Within HLE16, Cs2MgPb (Cmcm) is found to have a calculated widest gap near the Fermi level of 0.625 eV and a calculated gap between filled and empty levels of 0.625 eV.
2H-WS2 was studied in HSE06+D3(BJ), where its calculated widest gap near the Fermi level equals 1.314 eV and its calculated gap between filled and empty levels equals 1.314 eV. As measured, it has a band gap of 1.35 eV (indirect, bulk).
Within HSE06, a Pb_In center (site 1 of 4) in In4Al3As6Sb (Cm) (substituted fraction x = 1/12) is found to have a calculated widest gap near the Fermi level of 0.281 eV and a calculated gap between filled and empty levels of 0.000 eV.
An I_S center (site 1 of 3) in ordered GaTe0.25S0.75 (Cm) (substituted fraction x = 1/12) was studied in HSE06+D3(BJ), where its calculated widest gap near the Fermi level equals 1.530 eV and its calculated gap between filled and empty levels equals 0.000 eV.
A S_Se center in ordered Mg0.25Cd0.25Zn0.5Se (I-42m) (substituted fraction x = 1/16) was studied in evGW0@r²SCAN, where its calculated widest gap near the Fermi level equals 2.591 eV and its calculated gap between filled and empty levels equals 2.591 eV.
Vanadium on the titanium site in SrTiF6 (Fm-3m) (substituted fraction x = 1/4) was studied in PBEsol+SOC, where its calculated widest gap near the Fermi level equals 3.625 eV and its calculated gap between filled and empty levels equals 0.000 eV.
An As_Te center (site 4 of 4) in ordered CdS0.2Te0.8 (Cm) (substituted fraction x = 1/12) was studied in mBEEF, where its calculated widest gap near the Fermi level equals 0.979 eV and its calculated gap between filled and empty levels equals 0.000 eV.
Within evGW0@r²SCAN, a W_Sb center in Li3SbS4 (I-42m) (substituted fraction x = 1/8) is found to have a calculated widest gap near the Fermi level of 2.669 eV and a calculated gap between filled and empty levels of 1.577 eV.
Within HSE12s, Na3Cu2SbO6 (C2/m) (remark: not the ground state) is found to have a calculated widest gap near the Fermi level of 4.282 eV, a calculated gap between filled and empty levels of 4.282 eV and a largest spin moment on one atom of 0.815 μB.
A neutral Te-on-S antisite in Cd3ZnSTe3 (Amm2) (32-atom cell) was studied in HSE06, where its calculated widest gap near the Fermi level equals 1.042 eV and its calculated gap between filled and empty levels equals 1.042 eV.
Within GW (G₀W₀@PBEsol), InGa2P3 (P2) is found to have a calculated widest gap near the Fermi level of 1.881 eV and a calculated gap between filled and empty levels of 1.881 eV.
Within r2SCAN, In5Al2Sb7 (P1) is found to have a calculated widest gap near the Fermi level of 0.590 eV and a calculated gap between filled and empty levels of 0.590 eV.
Within GAM, NaSrLaBr6 (P3) is found to have a calculated widest gap near the Fermi level of 1.798 eV and a calculated gap between filled and empty levels of 1.798 eV.
A Se_As center (site 2 of 2) in Ga7P3As4 (R3) (substituted fraction x = 1/8) was studied in vdW-DF2, where its calculated widest gap near the Fermi level equals 0.783 eV and its calculated gap between filled and empty levels equals 0.000 eV.
Within DD-r²SCANH, Mg3Sc2SiO8 (Cm) is found to have a calculated widest gap near the Fermi level of 7.186 eV and a calculated gap between filled and empty levels of 7.186 eV.
Bi substituting for Cd in wurtzite-stannite Cu2CdGeS4 (Pmn21) (1 in 4) was studied in HSE06 (remark: doubtful), where its calculated widest gap near the Fermi level equals 0.896 eV. Experiment gives undoped Cu2CdGeS4 (Pmn21) a band gap of 2.04 eV (powder, external quantum efficiency edge).
Within DD-PBE0, a Ge_P center in RaCd2P2 (P-3m1) (substituted fraction x = 1/12) (remark: doubtful: the k-mesh, or the interpolation on it, may be too coarse) is found to have a calculated widest gap near the Fermi level of 0.542 eV, a net spin moment of the cell of 0.000 μB and a largest spin moment on one atom of 0.000 μB.
Cs4RbCuO2Se (P4/mmm) was studied in r²SCANh, where its calculated widest gap near the Fermi level equals 1.808 eV and its calculated gap between filled and empty levels equals 1.808 eV.
A N_P center in ordered GaP0.25As0.25Sb0.5 (I-4) (substituted fraction x = 1/4) was studied in GW (G₀W₀@r²SCAN), where its calculated widest gap near the Fermi level equals 0.670 eV and its calculated gap between filled and empty levels equals 0.670 eV.
Within r2SCAN, a neutral V_Te center (site 5 of 9) in ordered ZnS0.1Te0.9 (P1) (40 atoms/cell) is found to have a calculated widest gap near the Fermi level of 1.166 eV and a calculated gap between filled and empty levels of 1.166 eV.
Within HSE06, a neutral N vacancy (site 1 of 7) in Al8N7P (Cm) (32-atom cell) (remark: doubtful) is found to have a calculated widest gap near the Fermi level of 0.444 eV.
CuBiSe2 (Pnma) was studied in HSE06, where its calculated widest gap near the Fermi level equals 1.179 eV and its calculated gap between filled and empty levels equals 1.179 eV.
A C_O center (site 3 of 3) in SrTa4O11 (P6322) (substituted fraction x = 1/22) was studied in PBEsol, where its calculated widest gap near the Fermi level equals 0.874 eV and its calculated gap between filled and empty levels equals 0.874 eV.
Within DD-r²SCANH, Ge substituting for Ga in BaSr2GaO4F (I4/mcm) (1 in 4) is found to have a calculated widest gap near the Fermi level of 4.271 eV, a calculated gap between filled and empty levels of 2.316 eV, a net spin moment of the cell of 1 μB and a largest spin moment on one atom of 0.155 μB.